| Compound | Space group | Case | Method | Remark | Cell volume per atom [Å^3/atom] | observed |
|---|---|---|---|---|---|---|
| SnPbBa2Se3S | Pm | - | DFT (PBEsol) | - | 31 | - |
| AlZn2La3Mg3 | P-62m | - | MS0 | - | 25 | - |
| Pb6CdTe7 | I4/mmm | - | PET-OMAD-S (machine-learned potential) | - | 33 | - |
| TiSnS2Se2 | P3m1 | - | rVV10 | - | 23 | - |
| Sn2PbSrO6 | R3 | -1.6% [0001] uniaxial strain | DFT (PBEsol) | - | 15 | - |
| tetragonal WCaO4 | - | 6 GPa | PET-OMat-S (machine-learned potential) | - | 13 | WCaO4 (I41/a) at ambient pressure: volume 13.02 Å³/atom (298 K, diffraction) |
| ferroelectric LiNbO3 | R3c | - | TM | - | 11 | volume 10.55 Å³/atom (diffraction) |
| PdNiMnS6 | P312 | - | rVV10 | not the ground state; doubtful: it relaxed to a cell whose proportions differ from the given one's by over 8% | 18 | - |
| TbRu2B2 | I4/mmm | - | HSE12 | - | 15 | - |
| GaCdPdBa | R3m | +1% [0001] uniaxial strain | vdW-DF3-opt2 | - | 26 | - |
| InLuY2Mg2 | P-3m1 | ε_biax = +0.75% in the (0001) plane | OFR2 | - | 26 | - |
| ZnAg2SiO4 | Pc | +0.5% [001] uniaxial strain | DFT (r2SCAN) | - | 13 | unstrained ZnAg2SiO4 (Pc): volume 12.98 Å³/atom (diffraction) |
| SnRuNb6 | Pm-3 | - | hybrid DFT (HSE06) | - | 18 | - |
| LiZr3 | P63/mmc | - | DFT (PBEsol) | - | 20 | - |
| SrMnRuP2 | I-4m2 | - | PET-OMat-S (machine-learned potential) | not the ground state | 18 | - |
| TiZrS4 | Imma | - | WC | - | 21 | - |
| face-centered cubic Ir | - | -0.75% [111] uniaxial strain | GFN1-xTB (tight binding) | - | 15 | unstrained Ir (Fm-3m): volume 14.15 Å³/atom (diffraction) |
| Lu3Ni2Au | P4/mmm | - | DFT (PBEsol) | - | 18 | - |
| VCdCaO4 | Cm | - | DFT (PBEsol) | - | 13 | - |
| Mo4Zr | R-3m | - | DFT (PBEsol) | - | 16 | - |
| Cs3FrI4 | Cmmm | - | r2SCAN+D3(BJ)-ATM | - | 59 | - |
| In4AsSb3 | P3m1 | - | BEEF-vdW | - | 36 | - |
| SnCuY3S7 | P63 | - | DFT (PBEsol) | - | 20 | - |
| Ti2HfGeC4 | P3m1 | - | DFT (r2SCAN) | - | 13 | - |